Computed values

Formula, Symmetry, Case, Functional, Formation energy from the elements [eV atom⁻¹], measured
orthorhombic K2O2Zn, Ibam, -, DFT-r2SCAN, -1.48, -
tetragonal zirconium silicon telluride (ZrSiTe), I4/mmm, -, DFT-r2SCAN, -0.88, -
orthorhombic CrIr, Pmma, nonmagnetic calculation, DFT-r2SCAN, -0.10, -
hexagonal ClCsO6Sb4, P6/mmm, -, vdW-DF3-opt2, -1.47, -
rhombohedral bismuth arsenide (BiAs), R3m, -, r²SCAN+rVV10, -0.05, -
trigonal Tb2CH2, P-3m1, -, DFT-r2SCAN, -0.67, -
tetragonal LaPa4, P4/nmm, -, DFT-r2SCAN, 0.11, -
BaAl2, Fd-3m, -, DFT-r2SCAN, -0.24, -
ZrNCl, P-3m1, -, r²SCAN+D4, -2.18, -
orthorhombic cadmium selenate (CdSeO4), Cmcm, -, DFT-r2SCAN, -0.97, CdSeO4 (phase not stated): formation enthalpy = -151.3 kcal/mol (298 K)
ThCu2P2, P-3m1, -, DFT (LDA), -0.80, -
rhombohedral Ac2AsTe, R-3m, -, DFT-PBEsol, -1.56, -
orthorhombic barium zinc oxide (BaZnO2), Pnma, -, DFT-r2SCAN, -2.21, -
orthorhombic Ba2NiSn3, Pmmn, -, DFT-PBE, -0.55, -
tetragonal HfIr2Pt, P4/mmm, -, DFT-r2SCAN, -0.96, -
tetragonal BaPdSn3, I4mm, -, r²SCAN+rVV10, -0.71, -
HgIn2Se4, P-42m, -, DFT-r2SCAN, -0.59, -
cubic Al5AuS8, F-43m, -, r²SCAN+rVV10, -1.10, -
monoclinic Cl3CuHg, P2_1/m, -, r²SCAN+rVV10, -0.70, -
wakefieldite (yttrium vanadate), -, -, DFT-r2SCAN, -3.29, -
RbNbO3, R3m, -, DFT-r2SCAN, -2.70, -
tetragonal rubidium tin tribromide (RbSnBr3), P4/mbm, -, r²SCAN+rVV10, -1.30, -
LiAs, P21/c, -, DFT-r2SCAN, -0.57, -
LiI·H2O, Amm2, -, DFT-r2SCAN, -1.16, "LiH2IO (Pm-3m): formation enthalpy = -590.5 kJ/mol (powder, 298.15 K, National Bureau of Standards evaluation of thermochemical measurements)"